DFT results

orthorhombic SrSc2ZrO6 (No. 26), neutral scandium vacancy defect, 40-atom host supercell, chemical potentials taken from the elemental phases by DFT-PBEsol → formation energy E_f 13.0 eV
KZnBi (P4/nmm), (100) surface, 4.7 Å film by DFT (LDA) (remark: doubtful: it includes the strain energy of another functional's geometry) → surface formation energy 0.4 J m⁻²
orthorhombic LuRu3C (No. 65), neutral carbon self-interstitial, (110) biaxial strain ε = +2.4% (indexed on the ordered crystal's axes), 30 atoms per cell by optB88-vdW → electronic density of states near the Fermi level (within about 0.4 eV) 0.505 states/eV per atom
PdNi3 (Pmmn), (100) surface, 6.2 Å film by DFT-PBEsol → average nearest-neighbor distance 2.482 Å, extent of the slab's atomic coordinates along the surface normal 4.244 Å, shortest nearest-neighbor distance 2.465 Å
orthorhombic Ti2CoNiSi8 (No. 65), neutral nickel antisite on the silicon site (next to 2 Co, 4 Si and 2 Ti), supercell size: 24 atoms by DFT-r2SCAN → electronic density of states near the Fermi level (within about 0.4 eV) 0.416 states/eV per atom
orthorhombic tridymite (silica) (No. 20), (110) surface plane, t_film = 4.4 Å by non-SCC DFTB (tight binding) → surface formation energy 0.7 J m⁻²; vs experimental value: SiO2 (phase not stated): mean surface energy 0.2577 J/m² (powder, filler surface in air, sum of dispersion and polar components, gravimetric wetting measurement)
tetragonal Ba2RuNbO6 (No. 123), oxygen-site nitrogen (next to 2 Nb), N doping level: 8.33% by DFT-r2SCAN → electronic density of states near the Fermi level (within about 0.4 eV) 0.184 states/eV per atom, electron spin polarization in an energy window around EF -58.23 %
trigonal CdSiS3 (No. 156), 2D slab, 1-layer-thick film by PBEsol+D3+SOC → DOS at EF 0.322 states/eV per atom
trigonal SnGe2SeTe2 (No. 156), neutral tellurium antisite on the germanium site (next to 6 Te), 24-atom host supercell, chemical potentials taken from the elemental phases by rev-vdW-DF2 → formation energy E_f 1.4 eV
MoWSe4 (P-6m2), neutral Se interstitial, 24-atom cell by PBE+D3(BJ) (remark: doubtful: the cells may differ in a second way, such as a distortion that only some of them made, so their differences needn't come from the stated change) → greatest distance moved by any host atom 1.712 Å
cubic zirconium nitride by DFT-PBEsol → mean atomic volume 12 Å^3/atom; vs experimental value: volume 11.99 Å³/atom (diffraction)
A15 V3Si (Pm-3n), Sb substituting for Si, 1 in 8 by DFT-r2SCAN → electronic density of states near the Fermi level (within about 0.4 eV) 1.124 states/eV per atom
orthorhombic potassium niobate by PBE0@PBE → calculated bandgap 4.7 eV
monoclinic ordered V2Mo0.5W0.5O8 (No. 5) by LAK → formation enthalpy -2.4 eV/atom
orthorhombic HfZr2CN2(010) (No. 44), t_film = 6.9 Å by DFT-PBE → surface formation energy 1.5 J m⁻²
rock salt calcium sulfide(001) (No. 225), t_film = 8.5 Å by HSE03 → CBM depth below vacuum 2.0 eV